| formula | space group | system | lab value | method | remark | result |
|---|---|---|---|---|---|---|
| C16 FeZr₂ | - | +1.12% shear deformation between [001] and [110] | unstrained FeZr2 (C16, I4/mcm): band gap 0 eV (a metal, no gap) | DFT (LDA) | - | calculated energy band gap 0.00 eV |
| BaSrTi₂O₆ (BST 50/50) | No. 225 | - | - | DFT (r2SCAN) | doubtful: it includes the strain energy of another functional's geometry | heat of formation -3.39 eV/atom |
| Mo2SSe3 | P2/m | +4.5% shear strain between [010] and [001] | - | HSE06@PBE | - | calculated energy band gap 1.24 eV |
| PdP₂ (palladium diphosphide) | No. 15 | +1% (001) biaxial strain | - | PET-OMat-S (machine-learned potential) | - | lowest optical phonon frequency at Γ (imaginary shown as negative) 127.0 cm^-1 |
| lithium nickel niobium oxide Li₃Ni₂NbO₆ | No. 12 | - | - | DFT (r2SCAN) | - | calculated band gap on the k-point mesh, which may exceed the true gap (0 if below 0.1 eV) 2.78 eV |
| Nb2W3C2N3 | P-6m2 | -1% biaxial strain in the (0001) plane | - | MACE-MPA-0 (machine-learned potential) | - | volume 10.3 Å³/atom |
| tin platinum selenide SnPt₂Se₆ | No. 164 | - | - | rev-vdW-DF2 | - | DOS near EF (about ±0.2 eV) 0.172 states/eV per atom |
| Au (gold) | - | - | volume 16.96 Å³/atom (diffraction) | DFT (r2SCAN) | - | volume 17.5 Å³/atom |
| ScMn5Fe2O12 | C2/m | - | - | PBE+U | - | volume 10.5 Å³/atom |
| lanthanum zinc iron oxide LaZnFeO₄ | No. 160 | - | - | DFT (r2SCAN) | doubtful: it includes the strain energy of another functional's geometry | heat of formation -2.31 eV/atom |
| Ga₃AsSb₂ | No. 156 | - | - | DFT-PBE | - | volume 28.0 Å³/atom |
| GeSb₂Se₂Te₂ | No. 44 | - | - | PET-MAD-S 1.6 (machine-learned potential) | - | volume 30.2 Å³/atom |
| ZrHfN₂F₂ | No. 115 | [110] axis strained uniaxially by +2% | - | DFT-PBE | - | volume 11.7 Å³/atom |
| In2GaN3 | P3m1 | - | - | HSEsol | - | calculated energy band gap 0.90 eV |
| BaSrPb2O6 | P4/mmm | - | - | DFT-PBE | - | Hill-averaged shear modulus GH 53.53 GPa; isotropic Young's modulus in the Voigt–Reuss–Hill (VRH) scheme 136.4 GPa; second-order elastic constant C11 205.5 GPa; second-order elastic constant C12 49.27 GPa; second-order elastic constant C13 47.73 GPa; second-order elastic constant C33 206.1 GPa |
| copper indium tungsten oxide CuInW₂O₈ | No. 15 | +6.75% shear deformation between [001] and [010] | - | PET-OMat-S (machine-learned potential) | - | strain energy Es 11.17 meV per atom; σ_shear 4.306 GPa |